{"formula": "antiperovskite Mn₄N", "case": "at 3 GPa", "xc": "PBEsol", "N(E) within ~0.2 eV of E_F [states/eV per atom]": 0.940, "spin polarization near E_F [%]": 60.45, "largest atomic spin magnetic moment [Bohr magnetons]": 3.010, "measured": "Mn4N (Pm-3m) at ambient pressure: ordered moment = 0.9 μB (for Mn, face-centre Mn site, antiparallel to corner Mn)"}
{"formula": "AuIrV₄", "sg": "No. 123", "xc": "TM", "remark": "doubtful: the cell isn't fully relaxed", "N(E) within ~0.2 eV of E_F [states/eV per atom]": 1.519}
{"formula": "Ag₃Pt", "sg": "No. 221", "xc": "mBEEF", "N(E) within ~0.2 eV of E_F [states/eV per atom]": 0.310, "avg. Fermi velocity v_F [10⁵ m/s]": 9.172}
{"formula": "SnIn", "sg": "No. 123", "xc": "HSE06", "N(E) within ~0.2 eV of E_F [states/eV per atom]": 0.439, "avg. Fermi velocity v_F [10⁵ m/s]": 12.19}
{"formula": "Cu₅Ca", "sg": "No. 216", "xc": "SOGGA", "N(E) within ~0.2 eV of E_F [states/eV per atom]": 0.521}
{"formula": "Heusler AlCo₂Nb", "sg": "No. 225", "case": "+1.6% biaxial strain parallel to (001), zero out-of-plane strain", "xc": "rSCAN", "N(E) within ~0.2 eV of E_F [states/eV per atom]": 0.216, "avg. Fermi velocity v_F [10⁵ m/s]": 4.426, "spin polarization near E_F [%]": 99.94, "largest atomic spin magnetic moment [Bohr magnetons]": 1.194, "measured": "unstrained AlCo2Nb (Fm-3m): ordered moment = 0.67 μB (for Co)"}
{"formula": "AlAg₂", "sg": "No. 15", "xc": "HISS", "N(E) within ~0.2 eV of E_F [states/eV per atom]": 0.253}
{"formula": "Ta₃Ge₅As", "sg": "No. 5", "xc": "LDA", "N(E) within ~0.2 eV of E_F [states/eV per atom]": 0.323}
{"formula": "LaNiO2", "sg": "P4/mmm", "xc": "MN15-L", "N(E) within ~0.2 eV of E_F [states/eV per atom]": 0.161, "avg. Fermi velocity v_F [10⁵ m/s]": 4.956, "spin polarization near E_F [%]": -35.95, "largest atomic spin magnetic moment [Bohr magnetons]": 1.094}
{"formula": "Al₄Pt₂MoTi", "sg": "No. 47", "xc": "AM05", "N(E) within ~0.2 eV of E_F [states/eV per atom]": 0.718}
{"formula": "Ag₂Nb₃", "sg": "No. 139", "xc": "HSE06", "N(E) within ~0.2 eV of E_F [states/eV per atom]": 0.545, "Voigt–Reuss–Hill shear modulus [GPa]": 58.28, "VRH Young's modulus [GPa]": 154.7, "elastic stiffness coefficient c11 [GPa]": 222.7, "elastic stiffness coefficient c12 [GPa]": 135.7, "elastic stiffness coefficient c13 [GPa]": 106.5}
{"formula": "Al₂TiHf", "sg": "No. 123", "case": "sheared by +3% between the [001] and [110] axes", "xc": "HSE06", "N(E) within ~0.2 eV of E_F [states/eV per atom]": 0.560, "avg. Fermi velocity v_F [10⁵ m/s]": 5.300, "strain-induced change in total energy [meV atom⁻¹]": 5.514, "shear stress [GPa]": 3.400}